Computed values

| crystal | space group | case | measured | functional | remark | result |
|---|---|---|---|---|---|---|
| Fe6AlIn3Si6 | P1 | - | - | HSE06 hybrid DFT | - | mean interatomic distance between indium and its 13 nearest neighbouring atoms 2.818 Å |
| Nb2BAs | P63/mmc | - | - | DFT (PBEsol) | - | cell volume per atom 14.5 Å^3/atom |
| Pb2CdSe2Te (10-10) | P-3m1 | 11.1 Å slab | - | TASK | - | EA 3.49 eV |
| CsKCdPb | Ama2 | - | - | DFT (PBEsol) | - | G_VRH 5.50 GPa; isotropic Young's modulus in the Voigt–Reuss–Hill (VRH) scheme 14.37 GPa; Poisson's ratio (Hill) 0.305 |
| Ga2AlB2P5 | Cm | sulfur incorporated on the phosphorus sublattice (S_P) (site 5 of 5), with 20% sulfur | - | HSE06 hybrid DFT | - | calculated largest Eg near the Fermi energy 0.795 eV; calculated HOMO-LUMO gap 0.000 eV |
| Ca2FeO3Br | P4/nmm | two-dimensional crystal, 2 layers thick | - | rVV10 | not the ground state | cleavage energy 0.35 J m-2 |
| NbAu | Cmme | (100) surface, 7.2 Å film | - | r2SCAN+D3(BJ) | - | γ_surf 2.26 J m-2 |
| UCoGa5 | P4/mmm | nickel incorporated on the cobalt sublattice (Ni_Co), 1/4 substitution | - | HSE06 hybrid DFT | - | substitutional energy -0.56 eV |
| Y4GaN3 | P6_3/mmc | neutral yttrium vacancy defect (Vac_Y) (6-fold site), supercell size: 48 atoms | - | DFT (PBEsol) | doubtful | electronic DOS in a window of about ±0.4 eV centered on the Fermi energy 0.324 states/eV per atom |
| MgCd6Se3Te4 | R3m | Bi substituting for Cd (site 5 of 6), 1 in 18 | - | r2SCAN meta-GGA | - | cell length a 4.530 Å; lattice parameter c 77.08 Å; average of the 4 shortest interatomic distances from the doping site 3.028 Å; relative change in mean atomic volume 1.544 % |
| Co2Cu2Al (10-11) | R-3m | 8.8 Å slab | - | HSE06 hybrid DFT | doubtful | WF 4.10 eV |
| PbSe | P63/mmc | - | PbSe (Fm-3m): volume 28.45 Å³/atom (120 K, diffraction) | r2SCAN meta-GGA | - | cell volume per atom 29.9 Å^3/atom |